DFT results

At the DFT (r2SCAN) level, Be6SiO8 (Pnma, No. 62) shows a mean atomic volume of 7.6 Å^3/atom.

According to HSE06+D3, of the electrons alone, at long wavelengths, CuHgTeI (Pmma, No. 51) has an index of refraction of 2.647 and a birefringence magnitude of 0.324.

According to r2SCAN+rVV10, LiPbAt3 (P3m1, No. 156) has a ΔHf of -0.76 eV/atom.

At the DFT (r2SCAN) level, MnFeNi2B4 (Pmm2) shows a theoretical density of 7.01 g/cm³, a decomposition energy ΔEd (compound minus competing phases) of 38 meV/atom, a cohesive energy (E_coh) of 5.53 eV/atom and an electronic DOS g(EF) of 0.31 per eV per atom.

In experiments on LiYF4 (I41/a), the thermal conductivity is 5.3 W/(m K) (in the basal plane, 300 K). At the hybrid DFT (HSE06) level, LiYF4 (I4_1/amd, No. 141) (temperature: 300) shows a BTE-calculated κ_latt in the direction of easiest heat flow at room temperature (DFT-HSE06) of 4.90 W/m·K, a κL,avg (300 K, isotopically pure, BTE, HSE06) of 4.61 W/m·K, a relative contribution of four-phonon processes to the scattering of heat-carrying modes at room temperature, from the Boltzmann transport equation with HSE06 of 20.0 %, a HSE06 BTE mean free path Λ50 at 50% thermal conductivity accumulation at room temperature of 20.8 nm, a κph(300 K) along a from HSE06 Boltzmann transport calculations of 4.90 W/m·K and a κph,b (300 K, HSE06 BTE) of 4.90 W/m·K.

At the DFT (PBEsol) level, the (01-18) facet of InHf6N4 (R-3m, No. 166) shows an E_vac − EF of 3.37 eV.

At the r2SCAN+rVV10 level, the (010) facet of NaBr2Cl (Pnma, No. 62) (remark: perhaps lowered by a distortion) shows a surface energy γ of 0.21 J m⁻².

At the hybrid DFT (HSE06) level, BaSnN2 (R-3m, No. 166) shows a computed minimum direct band gap of 1.96 eV.

According to a photodiode's simulation (drift-diffusion, with HSE06's gap and carriers and r2SCAN's spectrum), CsZnInAs2 (C2/m, No. 12) has a photodiode 3 dB bandwidth of 8.67 GHz, a bandwidth-efficiency product of 4.81 GHz, a photocurrent density at saturation of 4423.5 A/cm² and a photodiode quantum efficiency (QE) at 940 nm of 56 %.

At the hybrid DFT (HSE06) level, MgSi10N14 (P2_1/m, No. 11) shows a computed minimum direct band gap of 3.68 eV.

According to vdW-DF-cx, Mo2Re2N (R-3m, No. 166) has a net magnetization of 0.00 μB/atom.

At the DFT (r2SCAN) level, ordered Sn0.75Ge0.25 (P-4m2, No. 115) shows a mean atomic volume of 32.1 Å^3/atom.

At the r2SCANh level, ScSbS3 (Pnma, No. 62) shows a mean atomic volume of 22.2 Å^3/atom.

At the DFT (r2SCAN) level, Sc2IrPt (P4/mmm, No. 123) shows a ΔHf of -1.21 eV/atom.

At the r2SCAN+rVV10 level, CdGaAsS (Pmn2_1, No. 31) shows a computed Eg of 1.06 eV.

At the Boltzmann equation in PET-MAD, on a structure that the potential relaxed and DFT didn't level, Zn2W3O8 (P2_13, No. 198) (temperature: 300, grain: 50) shows a ratio of coherences' conductivity κC to total lattice thermal conductivity at room temperature (Boltzmann equation, machine-learned force field) of 4.33 %, a relative weight of the four-phonon channel in the scattering of phonons that carry heat, from MLIP-based Boltzmann transport at room temperature of 5.2 %, a cutoff MFP giving half of the total lattice thermal conductivity at room temperature by the BTE with a machine-learned force field of 109.1 nm, a κph(300 K) along a from Boltzmann transport with a machine-learned force field of 6.55 W/m·K, a b-axis lattice thermal conductivity at room temperature (machine-learned interatomic potential, phonon BTE) of 6.55 W/m·K and a κph ∥ c (300 K, BTE, ML potential) of 6.55 W/m·K.

According to DD-RSH-CAM with spin-orbit coupling, ZnGa2GeN4 (I-42m, No. 121) has a computed minimum direct energy gap less the fundamental gap with the dielectric-dependent range-separated hybrid DD-RSH-CAM of 0.00 eV.

According to QSGW, Pt2GeO6 (Pnnm) has an Eg^dir (QSGW) of 3.07 eV.

According to r2SCAN+rVV10, CaPdO3 (Cmcm, No. 63) has a ΔHf of -1.75 eV/atom.

At the DFT (r2SCAN) level, the (10-2) facet of TaMo3O8 (P1, No. 1) shows a surface energy γ of 1.52 J m⁻².

According to r2SCAN's bands fitted to HSE06's (with spin-orbit coupling), KInSb4 (C2, No. 5) (temperature: 600, bands: hse06, carriers: electrons, doping: 19) has a HSE06+SOC band gap of the bands used of 1.38 eV.

According to r2SCAN, of the electrons alone, at long wavelengths, RbLuF4 (Pnma, No. 62) has a birefringence magnitude of 0.003 and an index of refraction of 1.478.

At the ensemble Monte Carlo (on r2SCAN's valleys corrected by HSE06) level, Li5MgZnAs3 (Cm, No. 8) shows an electron drift velocity under an applied field of 100 kV/cm of 0.93 10⁷ cm/s.

At the r2SCAN+U level, Fe8O9 (P-1, No. 2) shows a maximum local magnetic moment of 3.95 μ_B, a μ_0M_s of 0.00 T and an E(lowest non-FM order) − E(FM) of -49 meV per magnetic atom.